CdSiN2 (space group R-3m) | PET-OMat-S (machine-learned potential) (remark: without LO-TO splitting) | ω_max(Γ): 1197 cm⁻¹
BiSb3O8 (space group C2), +2% (001) biaxial strain | DFT-r2SCAN (remark: without LO-TO splitting) | ω_max(Γ): 771 cm⁻¹
Zn2HgTe3 (space group P3m1), strained +2.4% in shear between [1-100] and [11-20] | PET-OMAD-S (machine-learned potential) (remark: without LO-TO splitting) | ω_max(Γ): 184 cm⁻¹
AlLuO3 (space group P-6m2) | DFT-PBEsol (remark: without LO-TO splitting) | ω_max(Γ): 751 cm⁻¹
MoTi2B2 (space group P4/mbm) | DFT-PBEsol (remark: without LO-TO splitting) | ω_max(Γ): 698 cm⁻¹
1T-tantalum diselenide | HSE06+D3(BJ) (remark: without LO-TO splitting) | ω_max(Γ): 289 cm⁻¹
Si5C2Ge3 (space group R3m), at p = 4 GPa | DFT-r2SCAN (remark: without LO-TO splitting) | ω_max(Γ): 759 cm⁻¹
Sc3S2 (space group R-3m), strained +6.75% in shear between [11-20] and [0001] | DFT-HSE06 (remark: without LO-TO splitting) | ω_max(Γ): 370 cm⁻¹
Ca2Cu3Si (space group R-3m) | PET-MAD-S 1.6 (machine-learned potential) (remark: without LO-TO splitting) | ω_max(Γ): 269 cm⁻¹
Ca2N2F (space group C2/c), -2% (001) biaxial strain | DFT-r2SCAN (remark: without LO-TO splitting) | ω_max(Γ): 1268 cm⁻¹
Sr3CuAg2As3 (space group R32) | DFT-r2SCAN (remark: without LO-TO splitting) | ω_max(Γ): 217 cm⁻¹
Zr2TiN (space group Immm) | DFT-PBEsol (remark: without LO-TO splitting) | ω_max(Γ): 643 cm⁻¹
BiHgNa2 (space group Cmcm) | DFT-r2SCAN (remark: without LO-TO splitting) | ω_max(Γ): 178 cm⁻¹
GaRhIrSc (space group F-43m) | BEEF-vdW (remark: without LO-TO splitting) | ω_max(Γ): 263 cm⁻¹
Mo2S2SeTe (space group Cm) | rVV10 (remark: without LO-TO splitting) | ω_max(Γ): 402 cm⁻¹
AgRbCsSb (space group Ama2), +3% (001) biaxial strain | DFT-r2SCAN (remark: without LO-TO splitting) | ω_max(Γ): 176 cm⁻¹
Al2Ga2N3P (space group Cmm2) | PET-OMAD-S (machine-learned potential) (remark: without LO-TO splitting) | ω_max(Γ): 612 cm⁻¹
TiHf2Se6 (space group R-3) | r2SCAN+D3(BJ) (remark: without LO-TO splitting) | ω_max(Γ): 252 cm⁻¹
VYS4 (space group I41/a) | DFT-HSE06 (remark: without LO-TO splitting) | ω_max(Γ): 478 cm⁻¹
Ta2CSi (space group Pmc21) | PET-MAD-S 1.6 (machine-learned potential) (remark: without LO-TO splitting) | ω_max(Γ): 620 cm⁻¹
delafossite CuLaO2 (space group R-3m), +2.4% biaxial strain in (0001), no Poisson relaxation | PET-OMAD-S (machine-learned potential) (remark: without LO-TO splitting) | ω_max(Γ): 599 cm⁻¹; vs experiment: unstrained CuLaO2 (3-layer polytype, R-3m): highest zone-centre phonon 652 cm⁻¹ (powder, Raman)
AlCaSbO (space group P63mc) | PET-MAD-S 1.6+D3(BJ) (machine-learned potential) (remark: without LO-TO splitting) | ω_max(Γ): 775 cm⁻¹
CaTeF6 (space group Fm-3m) | DFT-PBEsol (remark: without LO-TO splitting) | ω_max(Γ): 572 cm⁻¹
Mg3ZnGe2O8 (space group P-3m1) | DFT-PBEsol (remark: without LO-TO splitting) | ω_max(Γ): 780 cm⁻¹